Calculated properties

| crystal | space group | system | functional | mean atomic volume [Å³/atom] | measured |
|---|---|---|---|---|---|
| Cu₃BiTe₄ | #12 | - | HSE06 | 25 | - |
| LaAu₃B | #221 | - | r²SCAN | 19 | - |
| ordered Mg₀.₇₅Zn₀.₂₅O | #44 | - | MACE-MPA-0 (machine-learned potential) | 11 | - |
| CuAu-ordered In₀.₅Ga₀.₅P | #115 | - | r2SCAN+D3(BJ)-ATM | 23 | - |
| RhCu₄Al₅ | #83 | - | HSE06 | 13 | - |
| TaMoSe₂Te₂ | #156 | -1.6% equibiaxial strain in (0001) | rVV10 | 24 | - |
| MnP-type nickel monosilicide | #62 | -3% uniaxial strain parallel to [001] | BEEF-vdW | 12 | unstrained NiSi (Pnma): volume = 12.09 Å³/atom (diffraction) |
| magnesium orthovanadate (Mg₃V₂O₈) | #64 | -0.5% equibiaxial strain in (001) | GAM | 11 | - |
| Ag₂HgSiSSe₃ | #8 | - | HSE06 | 25 | - |
| SrGeAs₂O₈ | #12 | - | PBEsol | 13 | - |
| calcium silicon nitride (CaSiN₂) | #122 | - | PET-OMat-S+D3(BJ) (machine-learned potential) | 12 | CaSiN2 (Pbca): volume = 12.11 Å³/atom (150 K, diffraction) |
| ZrAu₅Sb | #123 | - | r2SCAN+SOC | 20 | - |
| Ga₂TeSSe | #9 | - | vdW-DF3-opt2 | 28 | - |
| La4Pt | P2/m | - | PET-OMat-S (machine-learned potential) | 36 | - |
| RbIrSe₂ | #166 | - | PET-OMat-S+D3(BJ) (machine-learned potential) | 24 | - |
| VMo | #221 | - | BEEF-vdW | 15 | - |
| ordered In₀.₅Al₂.₅N₂As | #146 | - | r²SCAN | 16 | - |
| LiSrP | P-6m2 | - | SevenNet-l3i5 (machine-learned potential) | 23 | - |
| h-boron nitride | #194 | initial structure: P63/mmc | rev-vdW-DF2 | 9 | volume = 9.04 Å³/atom (diffraction) |
| TiNi2In | Fm-3m | - | r²SCAN | 14 | - |
| Ti4NiAl | I422 | - | MACE-MPA-0 (machine-learned potential) | 16 | - |
| Pt₃SO₅ | #146 | - | HSE06+D3(BJ) | 12 | - |
| La₂MnCoSi₆ | #38 | -0.75% equibiaxial strain in (001) | r²SCAN | 17 | - |
| gallium antimonide-I | - | at 4.5 gigapascals | PET-OMat-S (machine-learned potential) | 28 | - |
| silicon (Si) | #206 | +1% equibiaxial strain in (111) | HSEsol | 18 | unstrained Si (Ia-3): volume = 18.26 Å³/atom (diffraction) |
| K₅AuO₂Se | #123 | - | HSE03+SOC | 29 | - |
| Si3Ge2Sn | I-4m2 | at 2 GPa | GFN1-xTB (tight binding) | 23 | - |
| Pd₃In | #221 | +0.8% uniaxial strain parallel to [110] | HSEsol | 16 | - |
| manganese distannide (MnSn₂) | #140 | - | MACE-MPA-0 (machine-learned potential) | 20 | volume = 20.13 Å³/atom (diffraction) |
| ordered Mg₀.₅Zn₀.₅S₀.₅Se₀.₅ | #25 | at 0.5 gigapascals | PET-MAD-S 1.6 (machine-learned potential) | 23 | - |
| Ni2AuAl | P4/mmm | - | PBEsol | 13 | - |
| Nb₂NiAl₃ | #166 | - | MS-B86bl | 15 | - |